{"formula": "ordered Ga0.25Al0.75As", "sg": "P-3m1, no. 164", "xc": "HSE12s", "volume [Å³ per atom]": 18.2}
{"formula": "CoB", "sg": "Cmcm, no. 63", "xc": "vdW-DF-cx", "volume [Å³ per atom]": 7.7, "experiment": "CoB (Pnma): volume 7.86 Å³/atom (diffraction)"}
{"formula": "B2NP", "sg": "P-4m2, no. 115", "case": "+2% strain applied along the [001] axis", "xc": "DFT (PBEsol)", "volume [Å³ per atom]": 8.7}
{"formula": "GaB3N3P", "sg": "R3m, no. 160", "xc": "PET-OMat-S (machine-learned potential)", "volume [Å³ per atom]": 8.8}